DFT results

Within DFT-HSE06, N_Se in GeAsSe (Pnna) is found to have a transition level ε(1+/0) measured from the VBM of 0.61 eV, a transition level ε(1+/0) measured down from the CBM of 1.71 eV, a transition level ε(0/1-) measured from the VBM of 0.88 eV and a transition level ε(0/1-) measured down from the CBM of 1.43 eV.
Within DFT-r2SCAN, sulfur dissolved at low concentration in Ba2ZrRuO6 (Fm-3m) (remark: it replaces Zr) is found to have an enthalpy of dissolution per solute atom at saturation of 3.52 eV and a ΔV of 7.6 Å³ per solute atom.
Within DFT-HSE06, the (011) surface plane of strontium tin oxide (SrSnO3) (Imma) (Sr-terminated, with 2 O beneath, from the bulk band edges) is found to have a valence band maximum below the vacuum level of 5.9 eV. As measured, SrSnO3 (Pnma) has an ionisation energy of 8.024 eV (film, 11 nm, in situ UPS).
Within r2SCAN with HSE06 band edges, V_O in BaAl2O(BO3)2 (R32) (on the 18f position with (x, y, z) = (0.03, 0.57, 0.93)) is found to have a transition level ε(2+/0) measured from the VBM of 2.61 eV, a transition level ε(2+/0) measured down from the CBM of 3.78 eV, a transition level ε(0/1-) measured from the VBM of 6.06 eV and a transition level ε(0/1-) measured down from the CBM of 0.33 eV.
F_i in Zr(PO4)F (C2/c) (at the allowed chemical potentials that minimize its formation energy) was studied in r2SCAN with HSE06 band edges, where its formation energy with the Fermi level at midgap equals 0.41 eV.
a (001)-oriented La2Sn5 surface (Cmmm) (terminated by 7 Sn, with La4Sn3 beneath) was studied in DFT-r2SCAN, where its electron work function equals 4.5 eV.
Li_Mg in MgZn4S5 (P3m1) (position 1a, x/a = 0, y/b = 0, z/c = 0) was studied in r2SCAN with HSE06 band edges (remark: further charges may be stable), where its FWHM at room temperature of the luminescence from electron capture by a centre of charge 0 equals 0.41 eV.
Se on Zn's site in MgZnSe2 (Pmn21) (in the growth that favours it most) was studied in r2SCAN+rVV10 with HSE06 band edges, where its formation energy with the Fermi level at midgap equals 1.59 eV.